{"compound": "MnFeCoNi", "space_group": "Pmm2", "method": "MACE-MPA-0 (machine-learned potential)", "V/N [Å³/atom]": 11.5}
{"compound": "ordered InP0.4As0.4Sb0.2", "space_group": "Imm2", "system": "-1.5% (001) biaxial strain", "method": "GFN1-xTB (tight binding)", "V/N [Å³/atom]": 28.2}
{"compound": "ordered Ge0.2Si0.8", "space_group": "R3m", "method": "DFT-PBEsol", "V/N [Å³/atom]": 20.5}
{"compound": "nickeline (nickel monoarsenide)", "space_group": "P6_3/mmc", "method": "revPBE", "V/N [Å³/atom]": 14.9, "experimental value": "volume 14.07 Å³/atom (diffraction)"}